At the HSE06 level, KNiCl3 (Pm-3m) (with the lattice vectors of KHgCl3) shows a magnetic moment of 0.4 μB/atom.

According to r2SCAN, Ba2LaCoO6 (Fm-3m) has a magnetic moment of 0.2 μB/atom.

At the LC-ωPBE level, Gd2O3 (P63/mmc) shows a magnetic moment of 2.8 μB/atom.

According to BEEF-vdW, PtNi (R-3m) (moments aligned ferromagnetically) has a magnetic moment of 0.5 μB/atom. Experimentally, Ni0.5Pt0.5 (alloy, Fm-3m) has a saturation moment per atom of 0.22 μB (average moment per atom).

At the HSE06 level, ScFeC2 (Amm2) shows a magnetic moment of 0.4 μB/atom.

At the PBEsol level, Ca3MnN3 (Cmcm) (remark: not the ground state) shows a magnetic moment of 0.3 μB/atom.

According to r2SCAN, PuIn2 (Fd-3m) has a magnetic moment of 2.0 μB/atom.

According to HISS, MnNiSn (P63/mmc) has a magnetic moment of 1.4 μB/atom.